Calculated properties

At the r2SCAN+rVV10 level, CsBaI3 (Cmcm) shows a V/N of 50.6 Å³/atom.

According to r2SCANh, Li3FeF6 (R3) has a V/N of 9.7 Å³/atom.

According to rev-vdW-DF2, Sn2Te3I4 (No. 164) has a V/N of 38.2 Å³/atom.

According to r2SCAN, Ca2SF2 (P-3m1) has a V/N of 17.3 Å³/atom.

Experiment gives AlSbI6 (C2/m) a volume of 43.04 Å³/atom (diffraction). According to r2SCAN+D4, AlSbI6 (No. 12) has a V/N of 43.8 Å³/atom.

At the r2SCAN level, TlVO2F2 (Amm2) shows a V/N of 14.9 Å³/atom.

At the PBEsol level, Au2K2Cs (No. 139) shows a V/N of 37.4 Å³/atom.

At the r2SCAN+D3 level, ArCl2 (No. 72) shows a V/N of 34.9 Å³/atom.

According to r2SCAN, ScGaS3 (Pmn21) has a V/N of 21.6 Å³/atom.

According to r2SCAN, MoSrLiN3 (No. 33) has a V/N of 15.9 Å³/atom.

At the r2SCAN+D4 level, Sb3O5F3 (No. 1) shows a V/N of 14.8 Å³/atom.

At the r2SCAN level, Ba2CN2Br2 (No. 12) shows a V/N of 26.8 Å³/atom.

According to r2SCAN, SnPt5P (No. 123) has a V/N of 15.9 Å³/atom.

Measurements on SrSnO3 (Pnma) find a volume of 13.13 Å³/atom (diffraction). According to r2SCAN, SrSnO3 (Imma) has a V/N of 13.3 Å³/atom.

At the r2SCAN level, LiCu9Zn7Al2 (R3m) shows a V/N of 12.6 Å³/atom.

According to r2SCAN, Al3TcSc3Ge2 (No. 189) has a V/N of 17.6 Å³/atom.